Calculated properties

- Ba2PCl in R-3m, No. 166: r2SCAN cell volume per atom 35.6 A^3/atom; vs experiment: volume = 35.15 Å³/atom (diffraction)
- MnAu in P4/mmm, double counting: fixed, kelvin: 600, wavelength: 633: r2SCAN+DMFT at 600 K with a fixed double counting, paramagnetic, from the conductivity under 0.5 eV effective plasma frequency ω_p from the DMFT optical spectral weight below 0.5 eV 4.42 eV
- Sc8As4Se3 in C2/m, No. 12: r2SCAN λ_ep⟨(ħω)²⟩ in r²SCAN, including any correction for spin–orbit coupling 148 meV², logarithmically averaged phonon energy ħω_log 20.5 meV
- Cu2HgSiSeS3 in Cm: Boltzmann equation in r2SCAN ratio of coherence conductivity κ_c to total lattice thermal conductivity κ_L at 300 K (BTE with the r2SCAN functional) 8.70 %, κ_L,max/κ_L,min at 300 K (r2SCAN, BTE) 1.84, lowest directional κ_L at 300 K (r2SCAN, phonon BTE) 0.85 W/(m·K), mean relative phonon linewidth at 300 K (BTE, r2SCAN) 4.21 %, κ_l,avg at T = 300 K (r²SCAN) 1.29 W/(m·K)
- BaSi7P10 in P1, No. 1: r2SCAN total magnetic moment per atom 0.00 Bohr magnetons per atom
- stannite CuZn2InS4 in I-42m: HSE06 calculated smallest direct gap 2.05 eV
- CdCr4Se8 in F-43m, No. 216: r2SCAN maximum on-site magnetic moment 2.83 μB, magnetization 0.40 T, abs((N_↑ − N_↓)/(N_↑ + N_↓)) at E_F 50 %, ferromagnetic stabilization energy relative to the lowest competing magnetic order 53 meV per magnetic atom
- Hf2Zn3 in I4/mmm, No. 139: r2SCAN, for the best-conducting or the mean polarisation (remark: above a zero of ε1 at 2.28 eV that is too damped to count) first plasmon energy E_p (best-conducting or mean polarisation) 16.27 eV
- IrP3O9 in P-1, temperature: 300: Boltzmann equation in PET-MAD, on a structure that the potential relaxed and DFT didn't mean LTC at 300 K (phonon Boltzmann equation, machine-learned force field) 3.86 W/(m·K), phonon thermal conductivity in the direction of highest conductivity at 300 K from Boltzmann transport calculations with an ML potential 4.45 W/(m·K), Boltzmann-transport lattice thermal conductivity κ_l along the poorest-conducting direction at 300 K from a machine-learned force field 3.28 W/(m·K), ratio of maximum to minimum directional lattice thermal conductivity at 300 K from the Boltzmann transport equation with a machine learning interatomic potential 1.36, mean lattice contribution to the thermal conductivity at 300 K with all elements monoisotopic (Boltzmann equation, machine-learnt potential) 3.87 W/(m·K), MLIP-predicted mean relative line width of the phonon modes at 300 K from the Peierls-Boltzmann equation 1.94 %
- Sc4HfN4 (10-17) in R-3m, No. 166: r2SCAN surface energy 1.57 J/m2
- Sr3GaGe3 in C2/m, No. 12: r2SCAN avg. imaginary dielectric constant from band-to-band transitions (800–2500 nm) 18.1, volume-normalized absorption cross-section of a small spherical particle in water, averaged over λ = 700–1350 nm 5.7 μm² per μm³, volume-normalized absorption cross-section of a small spherical particle in water, averaged over λ = 400–700 nm 12.3 μm² per μm³
- AgHg2GaTe4 in I-42m, No. 121: HSE06 calculated smallest direct gap 0.55 eV, calculated E_gap with SO coupling 0.27 eV, volumetric mass density 6.84 g/cc, signed distance to the hull of all other phases (positive above) 3 meV atom⁻¹
- CuTh4Se3 in I4/mmm, No. 139: r2SCAN+rVV10 volumetric mass density 9.82 g/cc, signed distance to the hull of all other phases (positive above) -19 meV atom⁻¹, cohesive energy 6.07 eV atom⁻¹, N(E_F) 0.50 per eV per atom
- Sc2Ti6O in P-3m1, No. 164: r2SCAN, with independent particles Im(ñ) of the film at 248 nm 2.44, index of refraction of the film at 248 nm 1.25
- Ta2V3Si (10-10) in P63/mmc, No. 194: r2SCAN electron work function 4.39 eV
- Ti6In2O in C2/m, No. 12: r2SCAN, with independent particles Im(ñ) of the film at 248 nm 2.13, index of refraction of the film at 248 nm 1.92